DFT results

Task: estimate the rVV10 result for Al<sub>2</sub>BrClTe<sub>2</sub> [Cm].
Answer: volume 32.1 Å³ per atom

Q: What does MACE-MPA-0 (machine-learned potential) give for AgCd<sub>2</sub>InS<sub>4</sub> (silver cadmium indium sulfide) [Cm]?
A: The volume is 25.9 Å³ per atom.

Q: What does DFT-PBEsol give for ordered In<sub>0.625</sub>Ga<sub>0.375</sub>N [C222]?
A: The volume is 11.4 Å³ per atom.

Task: estimate the DFT-PBEsol result for LaPtAu<sub>2</sub> intermetallic [C2/c] (uniaxial strain ∥ [100]: +2.4%).
Answer: volume 21.2 Å³ per atom

Task: estimate the DFT-r2SCAN result for Ag<sub>2</sub>GeMgSe<sub>4</sub> [Fmm2].
Answer: volume 25.8 Å³ per atom

Q: What does MACE-MPA-0 (machine-learned potential) give for ordered Mg<sub>0.6</sub>Hg<sub>0.4</sub>Se [I-4m2] (+0.75% isotropic strain within the (001) plane)?
A: The volume is 28.8 Å³ per atom.

Q: What does DFT-r2SCAN give for ordered Ba<sub>0.8</sub>Ca<sub>0.2</sub>Te [R-3m]?
A: The volume is 41.6 Å³ per atom.

Task: estimate the DFT-PBEsol result for caesium lead bromide (CsPbBr<sub>3</sub>) [P4/mbm] (uniaxial strain ∥ [100]: -3%).
Answer: volume 38.9 Å³ per atom
In the lab, unstrained CsPbBr3 (Pnma) shows a volume of 39.66 Å³/atom (293 K, diffraction).

Q: What does SCAN give for InGaAlSb<sub>3</sub> (indium gallium aluminum antimonide) [P3m1]?
A: The volume is 30.9 Å³ per atom.

Q: What does DFT-HSE06 give for beta-Ge3N4 [P63/m] (+3% biaxial strain in the (11-20) plane)?
A: The volume is 12.7 Å³ per atom.

Task: estimate the DFT-PBEsol result for K2CuAgHf2O6 [Amm2].
Answer: volume 15.9 Å³ per atom

Task: estimate the MACE-MPA-0 (machine-learned potential) result for Mg2LuSbO6 [C2/m].
Answer: volume 12.0 Å³ per atom

Task: estimate the HISS result for PdCo<sub>2</sub>Sn<sub>4</sub> intermetallic [C2/m] (+1.6% isotropic strain within the (100) plane).
Answer: volume 18.3 Å³ per atom

Q: What does DFT-r2SCAN give for W<sub>2</sub>MoO<sub>6</sub> (tungsten molybdenum oxide) [P-31m]?
A: The volume is 10.8 Å³ per atom.

Task: estimate the DFT-PBEsol result for Si7C [Pm] (at 5 GPa).
Answer: volume 16.5 Å³ per atom

Task: estimate the DFT-r2SCAN result for PdAuCu<sub>3</sub>In intermetallic [P3m1].
Answer: volume 14.5 Å³ per atom

Task: estimate the DFT-PBEsol result for tetragonal SmCo₂P₂ [I4/mmm, no. 139] (+1.6% uniaxial strain parallel to [001]).
Answer: volume 14.0 Å³ per atom

Q: What does DFT (LDA) give for MnPd<sub>2</sub>Ga intermetallic [Fm-3m]?
A: The volume is 13.7 Å³ per atom.

Q: What does DFT-PBEsol give for cubic titanium trialuminide (uniaxial strain ∥ [110]: -1%)?
A: The volume is 15.3 Å³ per atom.

Task: estimate the DFT-r2SCAN result for W<sub>4</sub>IrRhAl<sub>6</sub> intermetallic [P-3m1].
Answer: volume 14.3 Å³ per atom

Task: estimate the DFT-HSE06 result for In3Al3P2As4 [P3m1].
Answer: volume 24.7 Å³ per atom

Q: What does DFT (LDA) give for Ti<sub>2</sub>GaN (titanium gallium nitride) [R-3m]?
A: The volume is 12.4 Å³ per atom.

Task: estimate the DFT-PBEsol result for TaRhNi<sub>2</sub> intermetallic [P4/mmm].
Answer: volume 12.7 Å³ per atom

Task: estimate the DFT (LDA) result for 84R-carborundum [R3m].
Answer: volume 10.1 Å³ per atom
In experiments on it, the volume is 10.36 Å³/atom (diffraction).